Computed values

DFT (LDA) run on NiCu2Sn (space group #187) finished: formation energy from the elements = 0.30 eV atom⁻¹ [experiment: NiCu2Sn (alloy, Fm-3m): formation enthalpy -56.39 kJ/mol (298 K, tin solution drop calorimetry)]
SCAN run on ScPb2PTe6 (space group Fm-3m) (remark: doubtful: it includes the strain energy of another functional's geometry) finished: formation energy from the elements = 0.02 eV atom⁻¹
DFT-PBE run on Cd3ZnSSe3 (space group #160) finished: formation energy from the elements = -0.65 eV atom⁻¹
PBE+D3(BJ) run on ordered In0.5Ga0.5Se (space group #186) finished: formation energy from the elements = -0.50 eV atom⁻¹
WC run on K2PdCl4 (space group #123) (remark: doubtful: it includes the strain energy of another functional's geometry) finished: formation energy from the elements = -1.42 eV atom⁻¹ [experiment: formation enthalpy -259 kcal/mol]
DFT-PBE run on MgCd2SnO4 (space group #156) finished: formation energy from the elements = -1.33 eV atom⁻¹
DFT-PBE run on Cr12B3As2P4 (space group #6) finished: formation energy from the elements = -0.24 eV atom⁻¹
PBE+U run on NaCoBiO4 (space group #95) finished: formation energy from the elements = -1.45 eV atom⁻¹
DFT-PBEsol run on Ca2RuO4 (space group #64) (remark: doubtful) finished: formation energy from the elements = -2.22 eV atom⁻¹
BLYP run on CuIn2Al3O8 (space group #8) (remark: doubtful: it includes the strain energy of another functional's geometry) finished: formation energy from the elements = -2.28 eV atom⁻¹
DFT-PBEsol run on CuInSn2O6 (space group #25) finished: formation energy from the elements = -1.19 eV atom⁻¹
PET-MAD-S 1.6 (machine-learned potential) run on HfTiW2Mo2 (space group #44) finished: formation energy from the elements = -0.08 eV atom⁻¹
DFT (r2SCAN) run on NbMoSe2Te2, 2D form (remark: doubtful: it includes the strain energy of another functional's geometry) finished: formation energy from the elements = -0.57 eV atom⁻¹
PET-OMAD-S (machine-learned potential) run on AlTa (space group #156) finished: formation energy from the elements = -0.03 eV atom⁻¹ [experiment: AlTa (phase not stated): formation enthalpy -0.416 eV/atom (298 K)]
revPBE run on Zn2InN (space group Cmcm) finished: formation energy from the elements = 0.14 eV atom⁻¹
PET-OMAD-S (machine-learned potential) run on InGa3NSb3 (space group #160) finished: formation energy from the elements = 0.03 eV atom⁻¹
PET-OMat-S (machine-learned potential) run on L12 AuAg3 (space group Pm-3m) finished: formation energy from the elements = -0.06 eV atom⁻¹
DFT (LDA) run on Sr5CaSnGeO2 (space group #38) finished: formation energy from the elements = -1.68 eV atom⁻¹
DFT-PBE run on HfNbN2 (space group #187) finished: formation energy from the elements = -1.34 eV atom⁻¹
PBE+D3(BJ) run on BiSb3Se6 (space group #160) finished: formation energy from the elements = -0.30 eV atom⁻¹
DFT-PBEsol run on CrSi (space group P63/mmc), spins ferromagnetic (remark: doubtful: it includes the strain energy of another functional's geometry) finished: formation energy from the elements = 0.51 eV atom⁻¹ [experiment: CrSi (P213): formation enthalpy -53.3 kJ/mol (298 K, Knudsen effusion mass spectrometry)]
DFT-PBE run on SrZrNi4P4 (space group C2/m) (remark: doubtful: it includes the strain energy of another functional's geometry) finished: formation energy from the elements = -0.82 eV atom⁻¹
SevenNet-l3i5 (machine-learned potential) run on ordered Ge1.5Si0.5C (space group #194) finished: formation energy from the elements = 0.88 eV atom⁻¹
DFT (LDA) run on ZrMoRu2N2 (space group #99) finished: formation energy from the elements = -0.03 eV atom⁻¹